Computed values

rhombohedral Ge$_4$SeS$_3$ (No. 160) by r2SCAN+rVV10 -> computed bandgap energy 0.4 eV
monoclinic CuCrOS (No. 6), +1.2% shear strain between [010] and [100] by GGA-PBEsol (remark: doubtful: the cell may not be fully relaxed) -> computed bandgap energy 0.5 eV
orthorhombic LaLuAl$_2$O$_6$ (No. 51), Pmma order with 33% unlike pairs by HSE06@PBE -> computed bandgap energy 6.2 eV
monoclinic Ga$_3$AlO$_6$ (No. 8), +1.6% uniaxial strain along [010] by HSE06@PBE -> computed bandgap energy 4.1 eV [observed: Al0.5Ga1.5O3 (alloy, monoclinic beta, C2/m): band gap = 5.15 eV (film, XPS energy loss onset)]